Computed values

FePt3Ni2 (space group Pmmm); WC; largest local spin magnetic moment μ_spin 3.091 Bohr magnetons
Mg4GdZn8 (space group C2/m); PBE+U; largest local spin magnetic moment μ_spin 6.980 Bohr magnetons
CdCoF4 (space group P4/mmm); r2SCAN; largest local spin magnetic moment μ_spin 2.761 Bohr magnetons
tetragonal lithium hexafluoromanganate(IV) (Li₂MnF₆) (space group No. 136); PBE+U; largest local spin magnetic moment μ_spin 2.555 Bohr magnetons
La3FeAl2O9 (space group P4/mmm), +0.8% biaxial strain in the (001) plane; PBEsol (remark: doubtful); largest local spin magnetic moment μ_spin 2.093 Bohr magnetons
cubic NbFeCaBaO₆ (space group No. 216); HSE06 (remark: not the ground state); largest local spin magnetic moment μ_spin 4.080 Bohr magnetons
monoclinic Al₂CrLi₃O₆ (space group No. 14); PBE+U; largest local spin magnetic moment μ_spin 2.930 Bohr magnetons
rhombohedral GaCrCa₃O₆ (space group No. 167); r2SCAN; largest local spin magnetic moment μ_spin 2.870 Bohr magnetons
NiV2O6 (space group P-1); PBEsol; largest local spin magnetic moment μ_spin 1.377 Bohr magnetons
orthorhombic VTi₃O₈ (space group No. 71), under uniaxial strain of +1% in the [010] direction; PBE; largest local spin magnetic moment μ_spin 0.875 Bohr magnetons; strain energy 1.090 meV per atom; σ (uniaxial, tension positive) 3.668 GPa
triclinic V₃Na₂RbO₉ (space group No. 2); r2SCAN; largest local spin magnetic moment μ_spin 0.000 Bohr magnetons
tetragonal AlGa₂Ni₄B₂ (space group No. 123); PBE; largest local spin magnetic moment μ_spin 0.000 Bohr magnetons
orthorhombic VMnKO₄ (space group No. 62); PBE+U; largest local spin magnetic moment μ_spin 4.610 Bohr magnetons
monoclinic CrTi₃Rb₂O₉ (space group No. 12); PBE+U; largest local spin magnetic moment μ_spin 2.110 Bohr magnetons
monoclinic FeSr₃Ge₅O₁₄ (space group No. 5); r2SCAN; largest local spin magnetic moment μ_spin 3.680 Bohr magnetons
orthorhombic Fe₂SrOS₂ (space group No. 59); LDA; largest local spin magnetic moment μ_spin 2.771 Bohr magnetons [experimental value: ordered moment 3.3 μB (for Fe, 10 K, neutron powder diffraction)]
monoclinic CrP₂O₇ (space group No. 4); r2SCAN; largest local spin magnetic moment μ_spin 2.150 Bohr magnetons
monoclinic V₂TiLiO₆ (space group No. 8), -2.4% (100) biaxial strain; PBEsol; largest local spin magnetic moment μ_spin 1.376 Bohr magnetons; strain energy 2.784 meV per atom; ⟨σ_∥⟩ (tension positive) -2.780 GPa
tetragonal BiPrTe₂Cl₂ (space group No. 99), under uniaxial strain of -0.5% in the [110] direction; PBE+D3; largest local spin magnetic moment μ_spin 2.174 Bohr magnetons
rhombohedral barium manganite (BaMnO₃) (space group No. 160), +4.5% (0001) biaxial strain; PBEsol; largest local spin magnetic moment μ_spin 2.573 Bohr magnetons; strain energy 37.53 meV per atom; ⟨σ_∥⟩ (tension positive) 10.13 GPa [experimental value: unstrained BaMnO3 (hexagonal, P63/mmc): ordered moment 3 μB (for Mn, 1.8 K)]
trigonal V₂ZrSSe₅ (space group No. 156); HSEsol; largest local spin magnetic moment μ_spin 1.394 Bohr magnetons
rutile iron(II) fluoride (space group No. 136), [110], [001] shear strain component = +3.38%; r2SCAN+rVV10; largest local spin magnetic moment μ_spin 3.408 Bohr magnetons [experimental value: unstrained FeF2 (P42/mnm): ordered moment 4 μB (for Fe, 23 K)]
orthorhombic Ti₂VHfO₈ (space group No. 25); PBEsol; largest local spin magnetic moment μ_spin 0.799 Bohr magnetons
monoclinic Fe₂PbNaF₉ (space group No. 15); r2SCAN; largest local spin magnetic moment μ_spin 4.270 Bohr magnetons